Simulation summary

Crystal & Symmetry & System & Functional & Remark & Volume [Å³ per atom] & lab value \\
\hline
ordered Hf0.2Ti0.8N & #71 & at 2 GPa & MACE-MPA-0 (machine-learned potential) & - & 10.0 & - \\
Cd3STe2 & Cm & +2.4% biaxial strain in the (001) plane & Stillinger-Weber (force field) & - & 31.6 & - \\
WVO4 & Cmmm & -1.2% uniaxial strain along [100] & MACE-MPA-0 (machine-learned potential) & doubtful: it relaxed to a cell whose proportions differ from the given one's by over 8% & 11.5 & - \\
cesium lead tin bromide Cs2PbSnBr6 & #123 & +2.4% biaxial strain in the (110) plane & PET-OMat-S (machine-learned potential) & - & 43.3 & - \\
cubic SrSi2 & - & -1.5% biaxial strain in the (111) plane & r2SCAN meta-GGA & - & 22.8 & unstrained SrSi2 (P4332): volume 23.26 Å³/atom (diffraction) \\
Ge1 Si4 Sn1 & #8 & +1.6% uniaxial strain along [100] & MACE-MPA-0 (machine-learned potential) & - & 24.9 & - \\
ordered Sn0.5Ge0.5 & #53 & +1% biaxial strain in the (001) plane & DFT (PBEsol) & - & 28.7 & - \\
silver antimonide Ag2Sb & #166 & - & PET-OMAD-S (machine-learned potential) & - & 20.0 & - \\